Crystal  Symmetry  System  observed  Method  Remark  Result
Pt4CoNi  P4/nmm, #129  -  -  EAM (force field)  -  V/N 13.5 Å³/atom
LaYFe2C4  P1, #1  superlattice with a 2 + 2 repeat  -  PBEsol  doubtful  V/N 12.5 Å³/atom
Zn2Cd2SeTe3  R3m  2 + 2 superlattice  -  Stillinger-Weber (force field)  -  G_VRH 22.94 GPa; Young's modulus E in the Hill approximation 59.78 GPa; elastic stiffness c11 83.27 GPa; elastic stiffness c12 35.10 GPa; elastic stiffness c13 32.95 GPa; elastic stiffness c33 87.02 GPa
CaLiGa3  I-4m2  -  -  HISS  -  calculated band-gap energy 0.00 eV
D022 VNi3  I4/mmm, #139  -  -  RPA@PBEsol  doubtful: it includes the strain energy of another functional's geometry  formation energy from the elements -0.21 eV/atom
NbSeS  P-3m1, #164  superlattice with a 2 + 2 repeat  -  vdW-DF  -  electronic DOS in a window of about ±0.4 eV centered on the Fermi energy 0.567 states/eV per atom
MnFeIr4Co2  Pmmm  1 + 1 superlattice  -  r2SCAN+rVV10  doubtful  Θ_D (elastic) 405.4 K
Ir2In3  P-3m1, #164  -  -  HSE06  -  electronic DOS in a window of about ±0.4 eV centered on the Fermi energy 0.460 states/eV per atom
Ba2H2O2BrCl  P3m1, #156  superlattice with a 1 + 1 repeat  -  PBEsol+D3(BJ)  -  electron effective mass m* 0.40 mₑ
YCu3AsP  P3m1  1 + 1 superlattice  -  WC  -  calculated band-gap energy 0.00 eV
CaZnP  C2/m, #12  -  -  PBEsol  -  formation energy from the elements -0.78 eV/atom
RbEuO2  R-3m, #166  -  -  MS-PBEl  -  formation energy from the elements -2.26 eV/atom
Na2SrS2  P-3m1, #164  -  -  WC  -  electron effective mass m* 0.27 mₑ
InGaSSe2  -  2D sheet  -  LDA  doubtful  CBM depth below vacuum 4.56 eV
Ca2Co2SnSi  P21/m, #11  superlattice with a 2 + 2 repeat  -  PBEsol  -  density 4.865 g/cc; mean nearest-neighbour distance 2.527 angstrom; lattice parameter along the a axis 7.133 angstrom; cell parameter along the b axis 4.033 angstrom; unit-cell edge length c 8.181 angstrom; conventional unit cell angle β 90.13 degrees
IrGe  Pnma  -  volume = 15.37 Å³/atom (diffraction)  PBEsol  -  V/N 15.4 Å³/atom
γ-CuTi-type TiAg  -  -  -  SCAN  -  calculated band-gap energy 0.00 eV
Cd2MgSe2Te  Imm2, #44  -  -  HSE06  -  directional harmonic mean hole mass ⟨1/m_h*⟩⁻¹ 0.341 mₑ
YPtSi2  Cmcm, #63  -  -  PBEsol  -  V/N 17.8 Å³/atom
UPS  P4/nmm  -  saturation moment per atom = 0.3467 μB (5 K, spontaneous moment from easy-axis magnetisation)  HSE12s  -  total magnetic moment per atom 0.66 μ_B/atom
V2Cr2GaSnC2  P3m1, #156  superlattice with a 1 + 1 repeat  -  r2SCAN  doubtful  V/N 12.7 Å³/atom
LiLaCu2P2  P-3m1  -  -  LDA  -  electronic DOS in a window of about ±0.4 eV centered on the Fermi energy 0.113 states/eV per atom
VTe2  P-3m1, #164  -  -  SCAN+rVV10  -  total magnetic moment per atom 0.41 μ_B/atom
SrIrO3  Cmcm, #63  -  SrIrO3 (Pnma): band gap = 0 eV (a metal, no gap)  LDA  -  calculated band-gap energy 0.00 eV